{"compound": "TlIrFeHf", "space_group": "#216", "method": "HISS", "remark": "doubtful", "calculated VBM–CBM gap [eV]": 0.88}
{"compound": "PbMg2GeP4", "space_group": "#82", "system": "in the unit cell of Mg2PbGeAs4", "method": "hybrid DFT (HSE06)", "calculated VBM–CBM gap [eV]": 1.19}
{"compound": "WSTe", "space_group": "#160", "method": "rev-vdW-DF2", "calculated VBM–CBM gap [eV]": 0.61}
{"compound": "Se", "space_group": "#12", "method": "rev-vdW-DF2", "calculated VBM–CBM gap [eV]": 0.29, "measured": "Se (P3121): band gap 1.8 eV (298 K)"}
{"compound": "MgCd2Zn3O6", "space_group": "R3", "method": "DFT (PBEsol)", "calculated VBM–CBM gap [eV]": 0.62}
{"compound": "CsZnInBr5Cl", "space_group": "P1", "method": "hybrid DFT (HSE06)", "calculated VBM–CBM gap [eV]": 4.02}
{"compound": "GeO2", "space_group": "Ima2", "system": "+2% uniaxial strain along [100], other dimensions held", "method": "hybrid DFT (HSE06)", "calculated VBM–CBM gap [eV]": 5.53, "measured": "unstrained GeO2 (rutile, P42/mnm): band gap 4.68 eV"}
{"compound": "Cd2Pt2SSe3", "space_group": "#160", "method": "hybrid DFT (HSE06)", "calculated VBM–CBM gap [eV]": 0.00}
{"compound": "VBaN2", "space_group": "#129", "method": "HISS", "calculated VBM–CBM gap [eV]": 0.00}
{"compound": "ScGa2AlN4", "space_group": "Amm2", "system": "+1.5% uniaxial strain along [100], other dimensions held", "method": "GW (G0W0@r2SCAN)", "calculated VBM–CBM gap [eV]": 3.59}
{"compound": "AgGaTe2", "space_group": "I-42d", "system": "-2.25% uniaxial strain along [110], other dimensions held", "method": "AM05", "calculated VBM–CBM gap [eV]": 0.39, "measured": "unstrained AgGaTe2 (chalcopyrite, I-42d): band gap 1.32 eV (direct)"}
{"compound": "kesterite ZnCu2GeTe4", "method": "optPBE-vdW", "calculated VBM–CBM gap [eV]": 0.00}
{"compound": "Ga2In2S3Se", "space_group": "#156", "method": "HSE06+D3", "calculated VBM–CBM gap [eV]": 1.91}
{"compound": "AgZrHf2", "space_group": "#123", "method": "HISS", "calculated VBM–CBM gap [eV]": 0.00}
{"compound": "half-Heusler RhTiSb", "method": "TASK", "calculated VBM–CBM gap [eV]": 1.03}
{"compound": "SnPbSeTe", "space_group": "#38", "system": "+2% equibiaxial strain in (010)", "method": "r2SCAN+rVV10", "remark": "doubtful: the gap is so narrow that the bands may be crossed or inverted", "calculated VBM–CBM gap [eV]": 0.07}
{"compound": "AgInTe2", "space_group": "I-42d", "system": "+0.75% uniaxial strain along [110]", "method": "hybrid DFT (HSE06)", "calculated VBM–CBM gap [eV]": 0.97, "measured": "unstrained AgInTe2 (I-42d): band gap 1.03 eV"}
{"compound": "HfO2", "space_group": "C2/m", "method": "hybrid DFT (HSE06)", "calculated VBM–CBM gap [eV]": 6.57, "measured": "HfO2 (phase not stated): band gap 5.9 eV"}
{"compound": "MgBa2S3", "space_group": "#164", "method": "mBEEF", "calculated VBM–CBM gap [eV]": 2.79}
{"compound": "Pd2Cu2Sn", "space_group": "I4mm", "system": "on the lattice of Au2Cu2Sn", "method": "HISS", "calculated VBM–CBM gap [eV]": 0.00}
{"compound": "Be4Te3O", "space_group": "#215", "method": "hybrid DFT (HSE06)", "calculated VBM–CBM gap [eV]": 0.56}
{"compound": "corundum-type In2O3", "space_group": "#167", "method": "DFT (PBEsol)", "calculated VBM–CBM gap [eV]": 1.11, "measured": "optical gap 3.7 eV (corundum (α))"}
{"compound": "Ba2Hf3S8", "space_group": "C2/m", "method": "M08-HX", "calculated VBM–CBM gap [eV]": 4.91}
{"compound": "ordered Zn0.8Cd0.2S", "space_group": "#119", "method": "PBEsol+U", "calculated VBM–CBM gap [eV]": 1.98, "measured": "Zn0.8Cd0.2S (alloy, F-43m): band gap 3.25 eV (film, 190 nm, optical absorption)"}